Computed values

According to LDA, Fe3CoPt3Ni5 (Pmm2) (remark: doubtful: it includes the strain energy of another functional's geometry) has a ΔEf of -0.11 eV per atom.
According to r²SCAN, Sr₂HfFeO₆ (Fm3̄m) (magnetic ordering: ferromagnetic) has a ΔEf of -2.94 eV per atom.
According to PBEsol, K5Cl4I (R-3m) (at 1 GPa) has a calculated band gap of 3.62 eV.
At the PBEsol level, a two-dimensional structure of germanium monosulfide shows an average in-plane Young's modulus of the sheet of 37.41 N/m.
According to PBEsol, PtNi₃GeSi₃ (Pm) (+2% biaxial (001) strain at constant perpendicular cell length) has a density of states within about 0.2 eV of the Fermi energy of 0.297 states/eV per atom, a strain energy Es of 12.73 meV atom⁻¹ and a mean in-plane normal stress in the tension-positive convention of 7.567 GPa.
At the PBEsol level, Ti3InN4 (Pm-3m) shows a cell volume per atom of 10.2 Å³/atom.
At the PET-OMat-S (machine-learned potential) level, MnCdTe2 (P-3m1) shows an elastic stiffness c44 of 6.72 GPa, a VRH Poisson's ratio of 0.399, a longitudinal acoustic velocity (polycrystalline average) of 3.055 km/s, a speed of sound (shear waves, polycrystal) of 1.253 km/s and a θD^el of 141.2 K.
At the rev-vdW-DF2 level, hexagonal tungsten disulfide shows a harmonic mean of the directional hole effective masses of 0.665 m_0, a GH of 45.19 GPa, a Hill Young's modulus EH of 109.8 GPa, an elastic stiffness c11 of 253.1 GPa and an elastic stiffness c12 of 57.07 GPa. In experiments on WS2 (P63/mmc), the Young's modulus is 302.4 GPa (monolayer). In experiments on WS2 (single-layer 2H, P63/mmc), the hole mass is 0.45 m_e (monolayer, doped, 85 K, ARPES).
At the MACE-MPA-0 (machine-learned potential) level, KScHf₂O₆ (Amm2) shows a bulk elastic modulus of 133 GPa.
At the PBEsol level, ZrAgZnC₂ (I4̄m2) ((001) biaxial strain, ε = -0.8%) shows a cell volume per atom of 18.4 Å³/atom.
According to PW91, fluorite-type cobalt disilicide (Fm3̄m) has a density of states within about 0.2 eV of the Fermi energy of 0.354 states/eV per atom and an average band velocity magnitude at EF of 7.299 10⁵ m/s.
According to r²SCAN, NaNbN₂ (R3̄m) ((0001) biaxial strain, ε = +2%) has a harmonic mean of the directional hole effective masses of 0.336 m_0, a strain energy Es of 13.85 meV atom⁻¹ and a mean in-plane normal stress in the tension-positive convention of 9.207 GPa.
According to HSE06, ScAlP₂ (P3m1) (external pressure of 1 GPa) has a calculated smallest valence-to-conduction band gap at the same k-point of 2.688 eV.
At the PET-OMat-S (machine-learned potential) level, L10 NiFe (P4/mmm) (+1.5% uniaxial strain along [001]) shows a cell volume per atom of 11.2 Å³/atom. Experiment gives unstrained NiFe (P4/mmm) a volume of 11.49 Å³/atom (diffraction).
At the PBE+D3(BJ) level, Hf₃V₂S₂Se₈ (P3m1) shows a density of states within about 0.4 eV of the Fermi energy of 0.400 states/eV per atom, an electron spin polarization in an energy window around EF of 62.29 % and a maximum site-projected spin moment of 1.217 Bohr magnetons.
At the Stillinger-Weber (force field) level, HgZnTe2 (R3m) (+3.6% biaxial strain in the (11-20) plane) shows a strain energy Es of 17.59 meV atom⁻¹ and a mean in-plane normal stress in the tension-positive convention of 2.422 GPa.
According to PBEsol, HgMg₂S₂Se (P3m1) (remark: without LO-TO splitting) has a highest-frequency Γ mode without LO–TO splitting of 361 cm-1.
According to PBEsol, Rb₂CsScF₆ (I4/m) ((110) biaxial strain, ε = -1.2%) has a conduction-band effective mass of 0.51 m_0.
At the PET-OMAD-S (machine-learned potential) level, hafnium oxysulfide (P2₁3) shows a cell volume per atom of 14.9 Å³/atom.
At the PET-OMat-S (machine-learned potential) level, CuPt-ordered InGaSb2 (R3m) (+1.5% biaxial strain in the (0001) plane) shows a cell volume per atom of 34.1 Å³/atom.
According to PET-OMat-S+D3(BJ) (machine-learned potential), GeTi₃O₈ (P312) (-3% axial strain in the [0001] direction) has a lowest Γ-point phonon frequency excluding acoustic modes (imaginary reported as negative) of -55.87 cm-1.
At the PBE level, α-quartz germanium dioxide (P3₂21) shows a calculated band gap of 2.84 eV. When it is measured, the band gap is 6.6 eV (hexagonal, quartz type).
According to PET-OMAD-S (machine-learned potential), B27 titanium monosilicide (applied [010]–[100] shear of +2.4%) has a strain energy Es of 3.613 meV atom⁻¹ and a shear stress τ of 3.339 GPa.
At the PBE level, Ta₂AsP (Imm2) (+3% axial strain in the [010] direction) shows a lowest Γ-point phonon frequency excluding acoustic modes (imaginary reported as negative) of 127.6 cm-1.